DFT results

C7H10N2O2 (space group P-1), at 6 GPa by rVV10 (remark: doubtful: the cell isn't fully relaxed) → mean atomic volume 6.8 Å³ per atom; vs measured: C7H10N2O2 (P-1) at ambient pressure: volume 8.66 Å³/atom (150 K, diffraction)
MnP-type tungsten phosphide (space group Pnma) by AM05 → calculated band gap 0.00 eV; vs measured: band gap 0 eV (B31, a metal, no gap)